Simulation summary

## Cd<sub>3</sub>Be<sub>3</sub>S<sub>2</sub>Se<sub>4</sub> [P3m1, #156]
r2SCAN results
hole mass (harmonic mean over directions): 0.498 m_e

## orthorhombic CsPbBr<sub>3</sub> [Pnma, #62], (010) plane strained biaxially by -1%
PBEsol results
hole mass (harmonic mean over directions): 1.341 m_e
energy relative to the unstrained cell: 0.591 meV/atom
mean in-plane stress, positive in tension: -0.236 GPa
experiment: unstrained CsPbBr3 (Pnma): hole mass 0.24 m_e (single crystal, angle-resolved photoelectron spectroscopy)

## ordered Ga<sub>0.2</sub>Al<sub>0.8</sub>As [I-4m2, #119], +2% [110] uniaxial strain, lateral dimensions fixed
vdW-DF results
hole mass (harmonic mean over directions): 0.225 m_e

## ordered Ba<sub>0.5</sub>Sr<sub>0.5</sub>ZrO<sub>3</sub> [Amm2, #38], (100) plane strained biaxially by -2%
mBJ results
remark: doubtful: the result may have an error that comes from the set-up or the analysis
hole mass (harmonic mean over directions): 1.481 m_e

## SbNO [Cc, #9]
r2SCAN results
hole mass (harmonic mean over directions): 2.628 m_e
shear modulus (Hill average): 10.74 GPa
Young's modulus (Hill average): 27.76 GPa
Poisson's ratio (Hill average): 0.293
longitudinal speed of sound in a polycrystal: 2.963 km/s

## Li<sub>2</sub>AuTaSe<sub>2</sub>S<sub>2</sub> [Fmm2, #42]
r2SCAN+SOC results
hole mass (harmonic mean over directions): 1.214 m_e

## 1T-PtS2 [P-3m1], +1% biaxial strain in the (10-10) plane
HSE06+D3 results
remark: doubtful
hole mass (harmonic mean over directions): 0.599 m_e

## WO<sub>3</sub> [P-42<sub>1</sub>m, #113]
PBEsol results
remark: doubtful
hole mass (harmonic mean over directions): 1.676 m_e

## Hf<sub>2</sub>Pt<sub>2</sub>GaBi [P-4m2, #115]
vdW-DF3-opt1 results
hole mass (harmonic mean over directions): 0.366 m_e
shear modulus (Hill average): 55.60 GPa
Young's modulus (Hill average): 147.7 GPa
elastic constant C11: 226.1 GPa
elastic constant C12: 89.56 GPa

## TeP<sub>2</sub>O<sub>6</sub>F<sub>2</sub> [P-3, #147]
r2SCAN+D3(BJ) results
hole mass (harmonic mean over directions): 2.870 m_e

## Al7P4Sb3 [R3m]
r2SCAN results
hole mass (harmonic mean over directions): 0.306 m_e

## ZrSSe [P6<sub>3</sub>mc, #186]
r2SCAN+rVV10 results
hole mass (harmonic mean over directions): 0.358 m_e
shear modulus (Hill average): 21.11 GPa
Young's modulus (Hill average): 52.74 GPa
elastic constant C11: 126.9 GPa
elastic constant C12: 27.46 GPa

## ordered CdS<sub>0.25</sub>Se<sub>0.5</sub>Te<sub>0.25</sub> [R3m, #160]
AK13 results
hole mass (harmonic mean over directions): 0.468 m_e

## Na<sub>2</sub>AlFeO<sub>4</sub> [P2/m, #10]
PBEsol results
remark: doubtful
hole mass (harmonic mean over directions): 1.413 m_e

## NbIrSi [F-43m]
MN15-L results
hole mass (harmonic mean over directions): 0.385 m_e

## coesite (SiO<sub>2</sub>)
PBEsol results
hole mass (harmonic mean over directions): 3.560 m_e

## ScZn<sub>2</sub>SbO<sub>6</sub> [R3, #146]
WC results
remark: doubtful
hole mass (harmonic mean over directions): 3.657 m_e

## Pb<sub>4</sub>H<sub>6</sub>Cl<sub>10</sub>Si<sub>4</sub> [P-1, #2], at 3 gigapascals
LDA results
remark: doubtful
hole mass (harmonic mean over directions): 0.777 m_e

## H<sub>2</sub>Ca<sub>2</sub>O<sub>3</sub> [P-3m1, #164], +1.6% [11-20] uniaxial strain
rev-vdW-DF2 results
remark: doubtful
hole mass (harmonic mean over directions): 1.472 m_e

## ordered Ga<sub>0.875</sub>Al<sub>0.125</sub>Se<sub>0.625</sub>S<sub>0.375</sub> [P3m1, #156]
r2SCAN+D3(BJ) results
hole mass (harmonic mean over directions): 0.422 m_e

## Lu<sub>2</sub>Si<sub>2</sub>O<sub>7</sub> [C2/m, #12]
r2SCAN+D3(BJ)-ATM results
hole mass (harmonic mean over directions): 2.730 m_e

## MgSc<sub>2</sub>SnO<sub>6</sub> [R3, #146]
PBEsol results
remark: doubtful
hole mass (harmonic mean over directions): 5.242 m_e

## Mg<sub>2</sub>Al<sub>2</sub>S<sub>2</sub>Se<sub>3</sub> [P-3m1, #164]
rev-vdW-DF2 results
hole mass (harmonic mean over directions): 0.539 m_e

## thiourea (CH4N2S) [Pnma], at 8 GPa
vdW-DF results
remark: doubtful
hole mass (harmonic mean over directions): 1.004 m_e